Calculated properties

1. CuCrSe2 (R3m): vdW-DF2 magnetic moment per atom 0.75 Bohr magnetons per atom
2. BiBr3 (C2/m, No. 12), two-dimensional (2D) nanosheet, number of layers: 2: HSE06@PBE electron affinity χ 3.98 eV
3. wurtzite AlN (P6_3mc, No. 186), substitutional C on the N site, dopant: C, 6.25%: r2SCAN net spin magnetic moment per cell 0.999 μ_B, maximum spin magnetic moment on a single atom 0.315 μ_B
4. Hf4Zr2AlGa (Pmm2, No. 25): PBE density of electronic states g(E) within roughly 0.4 eV on either side of the Fermi level 0.944 states/eV per atom
5. willemite-II Si3N4 (I-43d, No. 220), substitutional Al on the Si site, substitution level 1/12: HSE03 theoretical max. energy gap near EF 4.921 eV, theoretical HOMO-LUMO energy gap ΔEHL 0.000 eV, net spin magnetic moment per cell 1 μ_B, maximum spin magnetic moment on a single atom 0.076 μ_B [measured: undoped Si3N4 (amorphous): band gap 5.0 eV (stoichiometric)]
6. hexagonal GaP(11-20) surface, film thickness 7.7 Å: rSCAN electron affinity χ 3.85 eV [measured: GaP (F-43m): electron affinity 4 eV (300 K)]
7. MnNiAlSi (F-43m), (110) surface, 8.0 Å film: r2SCAN magnetic moment per atom 0.75 Bohr magnetons per atom
8. Pd3Zn(0001) surface (P6_3/mmc, No. 194), film thickness 9.0 Å: PBE vacuum work function 4.86 eV
9. CuAl2-type CrSb2(101) surface, film thickness 8.6 Å: PBE density of electronic states g(E) within roughly 0.2 eV on either side of the Fermi level 0.783 states/eV per atom, spin polarization P close to the Fermi level 21.56 %, maximum spin magnetic moment on a single atom 2.922 μ_B
10. ScGaBi2O6 (R3, No. 146): PBE ε(0) 40.1
11. Hf2ZrS6 (R-3, No. 148): PBE+D3(BJ) average volume per atom 21.7 Å3/atom
12. SnSSe (C2/m, No. 12), two-dimensional (2D) nanosheet, 1-layer: HSE06@PBE theoretical band-gap energy 1.49 eV [measured: SnSSe (alloy, P-3m1): band gap 1.59 eV (nanostructure, diffuse reflectance)]
13. MoTe2, two-dimensional (2D) nanosheet: HSE06 ionization potential 5.20 eV
14. FeAg3 (Pm-3m, No. 221): LDA (remark: not the ground state) magnetic moment per atom 0.74 Bohr magnetons per atom
15. BiSb3Se3Te3 (Cm): MACE-MPA-0+D3(BJ) (machine-learned potential) (remark: without LO-TO splitting) highest Γ-point phonon frequency 186 cm^-1
16. TiMoNi4(110) surface (C2/m, No. 12), film thickness 5.0 Å: r2SCAN density of electronic states g(E) within roughly 0.2 eV on either side of the Fermi level 1.152 states/eV per atom
17. zincblende GaSb (F-43m, No. 216): PBE+D3 average volume per atom 29.7 Å3/atom
18. MoSeTe (P6_3mc, No. 186), two-dimensional (2D) nanosheet, number of layers: 2: HSEsol theoretical band-gap energy 1.18 eV
19. beta-AuSe (C2/m), (010) surface, 3.8 Å film: r2SCAN vacuum work function 4.36 eV
20. In2PAs(11-20) surface (P3m1, No. 156), film thickness 4.2 Å: PBE0@PBE electron affinity χ 2.97 eV
21. RuP, (100) slab, thickness: approx. 8 Å: r2SCAN density of electronic states g(E) within roughly 0.2 eV on either side of the Fermi level 0.743 states/eV per atom
22. Sr2Ca2SnGe (Pmn2_1, No. 31): PBEsol average volume per atom 31.8 Å3/atom
23. beta-MnO2 (P4_2/mnm, No. 136), neutral F interstitial, periodic cell with 24 atoms: HSE06 net spin magnetic moment per cell 1 μ_B, maximum spin magnetic moment on a single atom 2.581 μ_B
24. C40 VSi2: PBEsol density of electronic states g(E) within roughly 0.2 eV on either side of the Fermi level 0.584 states/eV per atom